DFT results

As1 Bi1 Ga1 In1 [No. 25], m/n superlattice, m = 1, n = 1 by PBEsol => compression modulus 48 GPa
ordered CsCdP₀.₅Sb₀.₅ [No. 99] by PET-OMat-S (machine-learned potential) => compression modulus 16 GPa
Co1 Ti4 [No. 87] by MACE-MPA-0 (machine-learned potential) => compression modulus 122 GPa
Al1 Ga1 Ni1 Pt2 Ti1 [No. 25], m/n superlattice, m = 1, n = 1 by PET-OMat-S (machine-learned potential) => compression modulus 164 GPa
Ag1 Au1 Ba2 F2 O4 Sr2 [No. 12], m/n superlattice, m = 4, n = 4 by PBEsol => compression modulus 47 GPa
As2 Mg1 [No. 98] by HSE06 => compression modulus 42 GPa
wurtzite ZnS [P63mc] by HSE06 => compression modulus 75 GPa [experiment: bulk modulus 76.4 GPa (single crystal)]
Ag1 Ga1 Se2 [No. 115] by PBEsol => compression modulus 60 GPa [experiment: Ag1 Ga1 Se2 (chalcopyrite, I-42d): bulk modulus 65 GPa]